DFT results

Calculations on a 2D sheet of monoclinic VTe3 (space group P21/m) (thickness of 2 layers) with rev-vdW-DF2 yield a WF of 4.85 eV.
Calculations on sodalite-type tetracalcium trialuminate with HSE06 hybrid DFT yield a computed maximum gap around the Fermi energy of 5.545 eV and a computed energy of the lowest unoccupied state relative to the highest occupied state of 5.545 eV.
Calculations on monoclinic Fe2AsPSe2 (space group P21) with r2SCAN meta-GGA yield a conduction-band effective mass of 2.02 m0.
With r2SCAN meta-GGA, we obtain for monoclinic CaMnCl4 (space group P2/m) (remark: doubtful) a conduction-band effective mass of 1.82 m0.
Calculations on orthorhombic MoRh2Ni (space group Amm2) with r2SCAN meta-GGA yield a V/N of 13.3 Å³ per atom.
With r2SCAN meta-GGA, we obtain for a thin film exposing the (001) face of MgV5Ru6 (thickness ≈ 13 Å, indexed as {110} in the underlying cubic cell, Fe substituted for the outermost Ru) (remark: doubtful) a total magnetic moment per atom of 0.02 μB per atom.
Calculations on Rb2HOBr (space group P21/m) with HSE06 hybrid DFT yield a computed bandgap energy of 4.91 eV.
With DFT (PBEsol), we obtain for monoclinic ScNb2O6 (space group P21/c) a B_0 of 205 GPa.
With r2SCAN meta-GGA, we obtain for a neutral Ru vacancy in V3RuRh4 (space group Amm2) (32-atom cell, from the pure elements) (remark: doubtful: the cells may be in different spin or electronic states, so their differences needn't come from the stated change) an energy of formation of 1.74 eV.
With DFT (PBEsol), we obtain for the (1 0 0) surface plane of tetragonal LaPtAuAl2 (space group P4/nmm) (film 4.4 angstroms in thickness) a surface energy of 1.27 J/m^2.
Calculations on the (1 0 0) surface plane of tetragonal CaPdMnGe2 (space group I-4m2) (film 8.3 angstroms in thickness) with r2SCAN+rVV10 yield a computed bandgap energy of 0.00 eV.
With HSE06 hybrid DFT, we obtain for the (1 1 0) surface plane of tetragonal ZnAl (space group P4/mmm) (film 11.9 angstroms in thickness) a WF of 4.48 eV.
With LAK, we obtain for a neutral Al-on-As antisite (site 2 of 2) in Al7As4Sb3 (space group Imm2) (28-atom cell) a computed maximum gap around the Fermi energy of 0.831 eV and a computed energy of the lowest unoccupied state relative to the highest occupied state of 0.000 eV. Experiment gives Al7As4Sb3 (alloy, F-43m) a band gap of 1.64 eV (film, photocurrent spectrum).
Calculations on monoclinic Sn3Ge2Si (space group Cm) with mBEEF (remark: doubtful: it includes the strain energy of another functional's geometry) yield a formation energy per atom of 0.08 eV per atom.
With r2SCAN+SOC, we obtain for the (1 0 0) surface plane of monoclinic Ti3InN (space group C2/m) (film 17.7 angstroms in thickness) a WF of 3.91 eV.
With r2SCAN meta-GGA, we obtain for orthorhombic Pd2Al (space group Pnma) a near-Fermi-level density of states (DOS, window half-width ≈ 0.4 eV) of 0.341 states/eV per atom.